DFT results

compound; symmetry; system; functional; remark; result; measured
InNbO4 (indium niobate); C2/m; -; DFT (PBEsol); -; mean atomic volume 14.2 Å3/atom; InNbO4 (P2/c): volume 11.96 Å³/atom (diffraction)
PbN3Cl; P2_1/m; +0.8% uniaxial strain parallel to [001]; hybrid DFT (HSE06); -; calculated band gap 3.84 eV; -
Y2MnV3Al4C2; Fmmm; -; DFT (PBEsol); not the ground state; mean atomic volume 15.1 Å3/atom; -
YRh3Al2; P6/mmm; -; PBEsol+DMFT; -; "largest persistent d-electron local moment in the paramagnet 0.037 Bohr magnetons; largest instantaneous d-shell magnetic moment 1.138 Bohr magnetons; mass enhancement m*/m 1.063"; -
BaHfN2; P4/nmm; -; RS-DDH; -; calculated band gap 2.40 eV; band gap 2.17 eV (polycrystal, optical absorption edge)
InGaSbN; P4/nmm; -; HISS; -; softest optical mode frequency at q = 0 (negative if unstable) -72.01 cm^-1; -
Si5CGe4; R3m; -1% uniaxial strain parallel to [0001]; OFR2; -; calculated band gap 0.00 eV; -
BeZn4S4Te; R3m; -; r2SCAN+rVV10; -; mean atomic volume 20.0 Å3/atom; -
CaTa2O6; C2/m; -; r2SCAN+D3(BJ)-ATM; -; E_form -3.26 eV/atom; -
K3NaS4O10; Pm; -; SG4; -; calculated band gap 3.33 eV; -
AlBN2; Pmc2_1; under biaxial strain of -1.2% in the (100) plane; DFT (r2SCAN); -; "unit-cell parameter a 2.842 Å; b 4.943 Å; cell parameter along the c axis 4.500 Å; density 3.458 g/cm3; average nearest-neighbor distance 1.649 Å; smallest first-neighbour distance of boron 1.543 Å"; -
hexagonal InFeO3; P63/mmc; at 3 GPa; WC; not the ground state; magnetic moment per atom 0.91 μB per atom; -
Cd5HgS5Se; P3m1; -; DFT (PBEsol); -; "VRH shear modulus G 16.56 GPa; Young's modulus (Voigt–Reuss–Hill average) 45.44 GPa; elastic modulus C11 82.43 GPa; elastic modulus C12 50.42 GPa; elastic modulus C13 43.64 GPa"; -
Co2HfSi2; I4/mmm; -; HSE12s; -; softest optical mode frequency at q = 0 (negative if unstable) 141.9 cm^-1; -
Ag2ZnI4 (silver tetraiodozincate); I-4; -; GFN1-xTB (tight binding); -; "hole conductivity effective mass (directional harmonic mean) 1.079 m0; VRH shear modulus G 7.25 GPa; Young's modulus (Voigt–Reuss–Hill average) 18.31 GPa; elastic modulus C11 21.06 GPa; elastic modulus C12 12.29 GPa"; -
AgAl7; P4/mmm; -; r2SCAN+SOC; doubtful; electronic density of states near the Fermi level (within about 0.2 eV) 0.348 states/eV per atom; -